DFT results

NiH (space group Fm-3m), (001) surface, 11.2 Å film / WC / workfunction: 4.92 eV
Cu3Ga (space group P63/mmc), (0001) surface, 8.5 Å film / PW91 / surface energy σ: 1.35 J/m2
trigonal Al$_{3}$BiAsSb(11$\bar{2}$0) slab (space group P3m1), film thickness 6.4 Å / HSE06 / ionization potential: 5.26 eV
2H-gallium(III) arsenide / HSE06 / calculated band gap: 1.46 eV [measured: GaAs (zincblende, F-43m): band gap 1.42 eV (300 K, spectroscopic ellipsometry)]
TaNiAl2 (space group I-4m2), (100) surface, 3.8 Å film / PBE / ⟨d$_{NN}$⟩: 2.538 angstrom / slab thickness between the outermost nuclei: 2.823 angstrom / separation of the closest pair of atoms: 2.504 angstrom
hexagonal AuCuSn$_{2}$ (space group P$\bar{6}$m2), Bi substituting for Sn (next to 6 Au), substituted fraction x = 1/16 / rev-vdW-DF2 / DOS near E$_{F}$ (about ±0.4 eV): 0.326 states/eV per atom
monoclinic TaSnSe$_{4}$ (space group P2/m) / vdW-DF-C09 / ΔH$_{f}$: -0.57 eV/atom
cubic Cr$_{2}$VO$_{4}$ (space group Fd$\bar{3}$m) / PBEsol / unit-cell parameter a: 8.369 angstrom / theoretical density: 4.961 g cm⁻³ / ⟨d$_{NN}$⟩: 1.972 angstrom / average bond length from V to its 4 closest atoms: 1.957 angstrom
rhombohedral KYF$_{2}$I$_{2}$ (space group R3m), S substituting for I (6-fold site), substituted fraction x = 1/8 / PBE+D3(BJ) / unit-cell parameter a: 4.103 angstrom / lattice parameter c: 33.10 angstrom / average nearest-neighbor distance at the 6-coordinate dopant site: 2.861 angstrom / relative change in volume per atom: -1.274 %
orthorhombic Ga$_{3}$AlSb$_{4}$ (space group Pmm2), neutral Ga vacancy (site 2 of 2), 32-atom simulation cell, with respect to the elemental phases / PET-OMat-S+D3(BJ) (machine-learned potential) / ΔE$_{f}$: 1.93 eV
rhombohedral Li$_{5}$NCl$_{2}$ (space group R$\bar{3}$m), O substituting for N, substituted fraction x = 1/4 / PBEsol (remark: doubtful) / net magnetic moment of the simulation cell (spin only): 0.334 μ_B / maximum spin magnetic moment on a single atom: 0.005 μ_B
B1 sodium bromide(110) slab, film thickness 4.3 Å / HSE06 / calculated smallest direct gap: 5.049 eV [measured: bulk NaBr (NaCl structure, Fm-3m): band gap 7.5 eV]
alpha-tin(II) sulfide(010) slab (space group Pnma), film thickness 6.0 Å / PBE / ⟨d$_{NN}$⟩: 2.508 angstrom / slab thickness between the outermost nuclei: 3.793 angstrom / separation of the closest pair of atoms: 2.422 angstrom
hexagonal HfZr (space group P$\bar{6}$m2) / LDA / DOS near E$_{F}$ (about ±0.2 eV): 0.941 states/eV per atom / mean Fermi speed: 3.012 10⁵ m/s
ScAlN$_{2}$, thin (11$\bar{2}$0)-oriented layer, parent-cubic {110} orientation, with a thickness of about 9 Å / PBE / unit-cell parameter a: 5.247 angstrom / b-axis length: 5.296 angstrom / ⟨d$_{NN}$⟩: 1.996 angstrom / distance between the outermost atomic planes: 7.768 angstrom
rhombohedral Zr$_{3}$CN (space group R$\bar{3}$), neutral O interstitial, 30-atom simulation cell, with respect to the elemental phases / LDA (remark: doubtful: it includes the strain energy of another functional's geometry) / ΔE$_{f}$: -6.43 eV
rhombohedral Al$_{2}$TeSe (space group R3m), two-dimensional (2D) nanosheet, layer count 1 / PBE+D3(BJ) (remark: doubtful) / E$_{vac}$ − E$_{CBM}$: 3.77 eV
ReAg2Cl6 (space group R-3) / PBE (remark: not the ground state) / calculated largest energy gap near the Fermi level: 0.820 eV / calculated highest occupied to lowest unoccupied eigenvalue gap: 0.820 eV
trigonal Hf$_{2}$NbN$_{3}$(10$\bar{1}$0) slab (space group P$\bar{3}$m1), film thickness 11.0 Å / PBE / DOS near E$_{F}$ (about ±0.2 eV): 0.402 states/eV per atom
tetragonal Cs$_{5}$Sr$_{2}$Sb$_{3}$(100) slab (space group I4/mmm), film thickness 11.7 Å / AM05 / E$_{vac}$ − E$_{CBM}$: 0.88 eV
rhombohedral In$_{3}$AlP$_{2}$Sb$_{2}$ (space group R3m), neutral Al vacancy, 32-atom supercell / PBE (remark: doubtful) / net magnetic moment of the simulation cell (spin only): 0.000 μ_B / maximum spin magnetic moment on a single atom: 0.000 μ_B
L11 NiCu / RPBE (remark: doubtful: it includes the strain energy of another functional's geometry) / ΔH$_{f}$: 0.06 eV/atom
hexagonal KNaAu$_{4}$ (space group P6$_{3}$mc) / PBE+D3 / DOS near E$_{F}$ (about ±0.4 eV): 0.240 states/eV per atom
tetragonal PbCaRu$_{2}$O$_{6}$ (space group I$\bar{4}$2m) / LDA (remark: doubtful: it includes the strain energy of another functional's geometry) / ΔH$_{f}$: -1.68 eV/atom
rock-salt TiN (space group Fm-3m), (110) surface, 9.0 Å film / LDA (remark: doubtful: it includes the strain energy of another functional's geometry) / surface energy σ: 3.13 J/m2
thortveitite (scandium disilicate), (110) face, film thickness 5.1 Å / PBEsol / E$_{vac}$ − E$_{CBM}$: 3.28 eV
Sc2BC2 (space group I4/mmm), under -0.75% of biaxial strain in the (001) plane / PBEsol / unit-cell parameter a: 3.277 angstrom / lattice parameter c: 10.62 angstrom [measured: unstrained Sc2BC2 (I4/mmm): a = 3.326, c = 10.674 Å (diffraction)]
cubic argentous oxide(111) slab (space group Pn$\bar{3}$m), film thickness 13.6 Å / PBE+D3(BJ) / ionization potential: 4.94 eV
TiTaSi4 (space group P21/m), (010) surface, 5.4 Å film / PBE / workfunction: 4.54 eV
AlInGa4P4As2 (space group Cm), Se substituting for P (next to 1 Al and 3 Ga), 1 in 12 / r²SCAN (remark: doubtful: it includes the strain energy of another functional's geometry) / energy of substitution: 0.80 eV
monoclinic Bi2 S1 Sb2 Se1 Te4 (space group Cm), nanosheet, thickness 1 layer / PBE0@PBE (remark: doubtful) / E$_{vac}$ − E$_{CBM}$: 4.29 eV
orthorhombic Hf$_{3}$Ti$_{3}$Cr$_{2}$N$_{8}$ (space group Immm) / r²SCAN / ΔH$_{f}$: -1.68 eV/atom